First-principles data

HSE06 gives Ni substituting for Pd in YPdGe2 (space group C2/m) (1 in 8) (remark: doubtful: the cells may differ in a second way, such as a distortion that only some of them made, so their differences needn't come from the stated change) an electronic density of states near the Fermi level (within about 0.4 eV) of 0.261 states/eV per atom.
HSE06 gives tetragonal Fe2B (space group I4/mcm) an electronic density of states near the Fermi level (within about 0.4 eV) of 0.301 states/eV per atom, a spin polarization near the Fermi level of -19.01 % and a largest local spin magnetic moment μ_spin of 2.817 Bohr magnetons. When it is measured, the ordered moment is 1.9 μB (tetragonal CuAl2-type, for Fe).
PBEsol predicts that the point defect V_Cu⁰ (next to 3 Ca and 6 In) in trigonal CaCuIn (space group P31m) (calculated in a cell of 27 atoms) has an electronic density of states near the Fermi level (within about 0.4 eV) of 0.562 states/eV per atom.
PBEsol predicts that the point defect Ti_V⁰ (next to 4 Ir and 4 V) in cubic TiV2Ir (space group F-43m) (calculated in a cell of 32 atoms) has an electronic density of states near the Fermi level (within about 0.4 eV) of 0.865 states/eV per atom.
rev-vdW-DF2 predicts that the point defect As_Se (site 3 of 3) in triclinic TaW3S5Se3 (space group P1) (sublattice concentration 1/6) has an electronic density of states near the Fermi level (within about 0.4 eV) of 0.411 states/eV per atom.
vdW-DF-cx gives tetragonal V3Cr (space group P4/mmm) an electronic density of states near the Fermi level (within about 0.4 eV) of 1.387 states/eV per atom.
r²SCAN+D3(BJ)-ATM gives the point defect P_C in cubic Ti2C (dititanium carbide) (space group Fd-3m) (P doping level: 25%) an electronic density of states near the Fermi level (within about 0.4 eV) of 0.707 states/eV per atom.
TASK gives monoclinic Cu4TiSiSe2Te4 (space group Cm) an electronic density of states near the Fermi level (within about 0.4 eV) of 0.441 states/eV per atom.
PBEsol predicts that the point defect Mn_In (site 1 of 2) in orthorhombic InSb (indium antimonide) (space group Cmcm) (Mn doping level: 8.33%) has an electronic density of states near the Fermi level (within about 0.4 eV) of 0.395 states/eV per atom, a spin polarization near the Fermi level of -2.62 %, a total magnetic moment per cell of 4.122 Bohr magnetons and a largest local spin magnetic moment μ_spin of 4.119 Bohr magnetons.
r²SCAN+rVV10 gives the point defect Sn_Mg in cubic Mg6Si2N (space group Fm-3m) (sublattice concentration 1/48) an electronic density of states near the Fermi level (within about 0.4 eV) of 0.301 states/eV per atom.
r²SCAN+rVV10 gives the point defect V_Ti⁰ in tetragonal TiPd3Zn2 (space group P4/mmm) (calculated in a cell of 24 atoms) an electronic density of states near the Fermi level (within about 0.4 eV) of 0.468 states/eV per atom, a spin polarization near the Fermi level of 10.19 %, a total magnetic moment per cell of 1.927 Bohr magnetons and a largest local spin magnetic moment μ_spin of 0.626 Bohr magnetons.
mBEEF gives the point defect V_Ga⁰ in tetragonal Mg2Ir2Ga (space group P4/mbm) (calculated in a cell of 40 atoms) an electronic density of states near the Fermi level (within about 0.4 eV) of 0.382 states/eV per atom.
HSE03 gives the point defect Br_C in rhombohedral Ti3AlC (space group R-3m) (sublattice concentration 1/7) an electronic density of states near the Fermi level (within about 0.4 eV) of 0.620 states/eV per atom.
r²SCAN+rVV10+SOC predicts that the point defect Ge_In in monoclinic Pt3In (space group C2/m) (sublattice concentration 1/8) has an electronic density of states near the Fermi level (within about 0.4 eV) of 0.549 states/eV per atom.
r²SCAN+rVV10 gives the point defect Sc_Nb in monoclinic VNb2TaO8 (space group P2/m) (sublattice concentration 1/4) an electronic density of states near the Fermi level (within about 0.4 eV) of 0.237 states/eV per atom, a spin polarization near the Fermi level of 66.77 %, a total magnetic moment per cell of 5.982 Bohr magnetons and a largest local spin magnetic moment μ_spin of 1.812 Bohr magnetons.
r²SCAN gives the point defect Y_Ca⁰ (8-fold site) in tetragonal Ca3YPt4 (space group I4/mmm) (calculated in a cell of 32 atoms) (remark: doubtful) an electronic density of states near the Fermi level (within about 0.4 eV) of 0.311 states/eV per atom.
r²SCAN gives the point defect Al_B in tetragonal Ni2B (dinickel boride) (space group I4/mcm) (Al doping level: 6.25%) an electronic density of states near the Fermi level (within about 0.4 eV) of 0.630 states/eV per atom.
r²SCAN+rVV10 predicts that the point defect Sn_Ni in hcp nickel (sublattice concentration 1/36) has an electronic density of states near the Fermi level (within about 0.4 eV) of 1.374 states/eV per atom, a spin polarization near the Fermi level of -74.74 % and a largest local spin magnetic moment μ_spin of 0.761 Bohr magnetons.
PBEsol gives tetragonal NbNiAl2 (space group I-4m2) an electronic density of states near the Fermi level (within about 0.4 eV) of 0.815 states/eV per atom, an arithmetic mean of the Voigt and Reuss shear moduli of 48.70 GPa, a Hill-averaged Young's modulus of 132.0 GPa, a stiffness matrix element C11 of 191.7 GPa, a stiffness matrix element C12 of 160.6 GPa and a stiffness matrix element C13 of 116.5 GPa.
vdW-DF2 predicts that L12 VPd3 has an electronic density of states near the Fermi level (within about 0.4 eV) of 1.056 states/eV per atom, a spin polarization near the Fermi level of 72.43 % and a largest local spin magnetic moment μ_spin of 1.344 Bohr magnetons.
PBEsol predicts that monoclinic V4CrMo4 (space group C2/m) has an electronic density of states near the Fermi level (within about 0.4 eV) of 0.723 states/eV per atom and a V4Mo5–V4Cr5 mixing energy (C2/m endmembers as reference) of 20.59 meV/atom.
r²SCAN predicts that the point defect Ag_Al in cubic V3Al (space group Pm-3n) (Ag doping level: 12.5%) has an electronic density of states near the Fermi level (within about 0.4 eV) of 1.266 states/eV per atom, a spin polarization near the Fermi level of -5.37 %, a total magnetic moment per cell of 8.134 Bohr magnetons and a largest local spin magnetic moment μ_spin of 0.294 Bohr magnetons.
HSE06 gives a neutral Sc-on-Co antisite in Sc2Co3Pt (space group P63/mmc) (36-atom cell) an electronic density of states near the Fermi level (within about 0.4 eV) of 0.442 states/eV per atom, a spin polarization near the Fermi level of -14.80 %, a total magnetic moment per cell of 19.46 Bohr magnetons and a largest local spin magnetic moment μ_spin of 1.880 Bohr magnetons.
r²SCAN gives the point defect Pb_Ti in B27-titanium monoboride (Pb doping level: 6.25%) an electronic density of states near the Fermi level (within about 0.4 eV) of 0.444 states/eV per atom.
r²SCAN predicts that the point defect V_Pd⁰ in cubic RuPdAs (space group F-43m) (calculated in a cell of 48 atoms) has an electronic density of states near the Fermi level (within about 0.4 eV) of 0.540 states/eV per atom.
r²SCAN gives B substituting for O in CaRh3O4 (space group Pm-3n) (1 in 16) an electronic density of states near the Fermi level (within about 0.4 eV) of 0.775 states/eV per atom.
r²SCAN gives HfNbCN (space group P4mm) an electronic density of states near the Fermi level (within about 0.4 eV) of 0.337 states/eV per atom.
r²SCAN+rVV10+SOC gives the point defect V_Sc⁰ (next to 1 S and 5 Se) in monoclinic Sc4SSe5 (space group C2/m) (calculated in a cell of 30 atoms) an electronic density of states near the Fermi level (within about 0.4 eV) of 0.159 states/eV per atom.
r²SCAN-L predicts that the point defect V_Cr⁰ in rhombohedral Nb2Cr3Si (space group R-3m) (calculated in a cell of 24 atoms) has an electronic density of states near the Fermi level (within about 0.4 eV) of 0.807 states/eV per atom.
optB86b-vdW predicts that rhombohedral MgScS2 (space group R-3m) has an electronic density of states near the Fermi level (within about 0.4 eV) of 0.452 states/eV per atom.
PBEsol gives the point defect B_C in rock salt thorium monocarbide (space group Fm-3m) (sublattice concentration 1/16) an electronic density of states near the Fermi level (within about 0.4 eV) of 0.555 states/eV per atom.
r²SCAN predicts that the point defect Pt_In⁰ (next to 12 Pt) in monoclinic Pt11In5 (space group P2/m) (calculated in a cell of 32 atoms) has an electronic density of states near the Fermi level (within about 0.4 eV) of 0.574 states/eV per atom.